First-principles data

crystal; space group; system; method; remark; result; lab value
tetragonal AlAuOSe; #129; -; r2SCAN meta-GGA; doubtful: it includes the strain energy of another functional's geometry; formation energy -0.98 eV/atom; -
BaAg2SiO3Se; Cmm2; +2% biaxial strain in the (100) plane; HSE06 hybrid DFT; -; "calculated smallest direct gap 1.494 eV; energy relative to the unstrained cell 3.116 meV/atom; mean in-plane stress, positive in tension 1.319 GPa"; -
monoclinic NbMn2S4; #12; -; GGA-PBEsol; -; net magnetic moment 0.64 μB/atom; -
beta-MnO2; P42/mnm; -; LDA (VWN); -; "density of states within about 0.2 eV of the Fermi level 0.327 states/eV per atom; largest spin moment on one atom 2.235 μB"; ordered moment 2.34 μB (for Mn)